First-principles data

* GaZr<sub>2</sub>N in C2/m, monoclinic: DFT-LDA computed band gap 0.00 eV
* Rb₃KPo₂ in No. 115: HSE06 hybrid DFT computed band gap 2.14 eV
* Ga<sub>2</sub>In<sub>2</sub>Se<sub>3</sub>S in Pm, monoclinic: r2SCAN meta-GGA computed band gap 0.88 eV
* PbZnP<sub>2</sub> in I-42d, tetragonal, same cell size and shape as ZnSnP<sub>2</sub>: HSE06 hybrid DFT computed band gap 0.79 eV
* SnSi7 in P-4m2: TPSS computed band gap 0.32 eV
* AlAgIrMg in F-43m, cubic: MS1 computed band gap 0.00 eV
* bismuthinite (bismuth sulfide), biaxial ε<sub>∥</sub> = +1.5%, (100) plane: GW (G0W0@r2SCAN) computed band gap 1.87 eV [expt.: unstrained Bi2S3 (orthorhombic, Pnma): band gap = 1.25 eV]
* SnZr<sub>5</sub> in Cmmm, orthorhombic: HSE06 hybrid DFT computed band gap 0.00 eV
* HgCd2Zn3Te6 in P3m1: HSE06 hybrid DFT computed band gap 1.19 eV
* PtCs<sub>2</sub>F<sub>4</sub>Cl<sub>2</sub> in I4/mmm, tetragonal: HSE06 hybrid DFT computed band gap 3.59 eV
* RbKAlF5 in Pmmm, +3% shear strain between [010] and [100]: HSE06 hybrid DFT computed band gap 8.46 eV
* AgZr<sub>2</sub>Sc<sub>2</sub> in I4/mmm, tetragonal: HSE03 computed band gap 0.00 eV
* Zr<sub>4</sub>S<sub>5</sub>Se<sub>3</sub> in Pm, monoclinic: r2SCAN+D3(BJ)-ATM+SOC computed band gap 0.84 eV
* CuVZr in Imma, orthorhombic, same cell size and shape as ZrVIr: DFT-LDA computed band gap 0.00 eV
* HgAg<sub>2</sub>Br<sub>2</sub>I<sub>2</sub> in P1, triclinic: AM05 computed band gap 1.40 eV
* TlKSrO<sub>2</sub> in C2/m, monoclinic: HSE12 computed band gap 2.95 eV
* 2H-tungsten diselenide, biaxial ε<sub>∥</sub> = +2.25%, (0001) plane: LDA (VWN) computed band gap 0.82 eV [expt.: WSe2 (P63/mmc): band gap = 1.2 eV (n-type)]
* Ag<sub>6</sub>N<sub>2</sub>O<sub>6</sub>SeS in R3, rhombohedral: r2SCAN+rVV10 computed band gap 1.30 eV
* ZnHgMg<sub>2</sub>SeTe<sub>3</sub> in Cm, monoclinic: HISS computed band gap 1.69 eV
* Al<sub>2</sub>NP in Pmn2<sub>1</sub>, orthorhombic, same cell size and shape as Ga<sub>2</sub>NP: r2SCAN+D4 computed band gap 0.66 eV
* CaCsSbBr<sub>6</sub> in P312, trigonal: HSE06 hybrid DFT computed band gap 3.87 eV
* orthorhombic lanthanum scandate in Pnma, orthorhombic, under uniaxial strain of +1.2% in the [010] direction: DFT (PBEsol) computed band gap 3.93 eV [expt.: unstrained LaScO3 (Pnma): band gap = 6.0 eV (onset of optical conductivity)]
* RuMoW in P4/nmm, tetragonal: MS-B86bl computed band gap 0.00 eV
* Pt<sub>4</sub>S<sub>5</sub>Te<sub>3</sub> in P3m1, trigonal: HSE06 hybrid DFT computed band gap 0.00 eV